Within DFT (LDA), Zn8S7Se (P3m1, trigonal) (+1% [0001] uniaxial strain) is found to have a volume of 19 Å³ per atom. Au2Cu (P63/mmc) was studied in PBE+D4, where its volume equals 16 Å³ per atom. Pt2Ni2GeSi3 (Pm) was studied in DFT-PBEsol, where its volume equals 14 Å³ per atom. Within vdW-DF-cx, LiAsF6 (R-3, rhombohedral) is found to have a volume of 12 Å³ per atom. InGaPSb (P3m1, trigonal) was studied in PET-MAD-S 1.6 (machine-learned potential), where its volume equals 27 Å³ per atom. SnSi2Ge3 (Imm2) (+1.2% biaxial strain in the (001) plane) was studied in GFN1-xTB (tight binding), where its volume equals 25 Å³ per atom. Within DFT-PBEsol, BiSbTe3 (Cc, monoclinic) is found to have a volume of 32 Å³ per atom. Within DFT-PBEsol, purple plague (AuAl2) (Fm-3m, cubic) (-0.5% [111] uniaxial strain) is found to have a volume of 18 Å³ per atom. When unstrained AuAl2 (Fm-3m) is measured, the volume is 18.00 Å³/atom (diffraction).